* SnO2 (I4/m), -0.8% uniaxial strain along [001]: PET-OMat-S (machine-learned potential) energy relative to the unstrained cell 0.734 meV/atom, uniaxial stress, positive in tension -1.866 GPa
* Ge3Si3N8 (R3), -0.75% uniaxial strain along [0001]: GGA-PBEsol lattice constant a 9.388 Å, lattice constant c 5.712 Å, density 4.733 g/cm³, mean distance to the nearest neighbour 1.764 Å, shortest distance from Si to its first shell of neighbours 1.732 Å, longest distance from Si to its first shell of neighbours 1.788 Å
* HfTaS2Se2 (Pm, No. 6): PBE+D3(BJ) density of states within about 0.2 eV of the Fermi level 0.341 states/eV per atom
* MgS (P63mc): LDA volume 22.4 Å³ per atom [experiment: MgS (Fm-3m): volume 17.61 Å³/atom (diffraction)]
* fluorite cadmium(II) fluoride (Fm-3m, No. 225): GGA-PBEsol volume 13.1 Å³ per atom [experiment: volume 13.03 Å³/atom (diffraction)]
* SrZrO2Se (P4/mmm, No. 123): GGA-PBE elastic constant C33 145.9 GPa, elastic constant C44 32.63 GPa, Poisson's ratio (Hill average) 0.252, longitudinal speed of sound in a polycrystal 6.017 km/s, transverse speed of sound in a polycrystal 3.462 km/s, elastic Debye temperature 425.8 K
* B3NAs2 (P3m1, No. 156): PET-OMAD-S (machine-learned potential) volume 11.1 Å³ per atom
* Cs2AgGaCl6 (P-3m1, No. 164), +1.6% [0001] uniaxial strain: PW91 mean electron mass 0.75 electron masses
* SnSiO4 (Cmmm), +3% biaxial strain in the (001) plane, other dimensions held: CHGNet 0.3.0 (machine-learned potential) energy relative to the unstrained cell 24.15 meV/atom, mean in-plane stress, positive in tension 11.56 GPa
* Ag2ClBr (Imma, No. 74), (001) biaxial strain, ε = +3.6%: GFN1-xTB (tight binding) energy relative to the unstrained cell 8.056 meV/atom, mean in-plane stress, positive in tension 1.518 GPa
* Sn3STe2 (P-3m1, No. 164), in the unit cell of Pb3STe2: SevenNet-l3i5 (machine-learned potential) bulk modulus 28 GPa
* Hf2Zr3Se10 (C2/m, No. 12): GGA-PBEsol (remark: doubtful) density of states within about 0.4 eV of the Fermi level 0.339 states/eV per atom
* CuAu-ordered InGaP2: GW (G0W0@PBE) calculated smallest direct gap 1.335 eV [experiment: InGaP2 (alloy, F-43m): band gap 1.9 eV (295 K)]
* RuNiGe2 (Pmn21): GGA-PBEsol (remark: doubtful: it includes the strain energy of another functional's geometry) energy of formation -0.27 eV per atom
* silicon dioxide (Cc, No. 9), -3% [100] uniaxial strain: HSE06@PBE calculated smallest direct gap 7.428 eV [experiment: unstrained SiO2 (P42/mnm): optical gap 8.75 eV (single crystal, 290 K, optical absorption threshold)]
* Mg3CdO4 (Cm, No. 8), at a pressure of 4 GPa: GGA-PBEsol lattice constant a 10.63 Å, lattice constant b 3.538 Å, lattice constant c 10.68 Å, density 4.355 g/cm³, mean distance to the nearest neighbour 2.037 Å, shortest distance from Cd to its first shell of neighbours 2.125 Å
* Al3AsSb2 (P3m1, No. 156), (11-20) biaxial strain, ε = -1.5%: GGA-PBE volume 27.4 Å³ per atom
* PbSrGe2O6 (P4/mmm, No. 123): PBE+D3(BJ) lowest optical phonon at the zone centre (negative if imaginary) 56.50 cm⁻¹
* h-BN (P63/mmc), -0.8% uniaxial strain along [1-100]: rev-vdW-DF2 mean transverse strain 0.069 %
* CaCd2P2 (P-3m1, No. 164): GGA-PBEsol density 5.002 g/cm³, mean distance to the nearest neighbour 2.672 Å, lattice constant a 4.252 Å, lattice constant c 6.930 Å, mean distance from the P site to its 7 nearest neighbours 2.778 Å [experiment: density 4.87 g/cm³ (CaAl2Si2 type, X-ray density, X-ray diffraction), a = 4.277, c = 7.031 Å (diffraction)]
* CsRbGe2Br6 (P4/mmm), on the lattice of CsRbSn2Br6: HSE calculated smallest direct gap 1.641 eV
* HfTi2CN2 (P3m1, No. 156): r²SCAN calculated band gap 0.00 eV
* K2PtC2 (P-3m1, No. 164): r²SCAN (remark: without LO-TO splitting) top optical phonon 1829 cm⁻¹ [experiment: highest zone-centre phonon 1840 cm⁻¹ (powder, Raman)]
* Pb2TiSnO6 (Pmm2, No. 25): r²SCAN (remark: doubtful: it includes the strain energy of another functional's geometry) energy of formation -2.13 eV per atom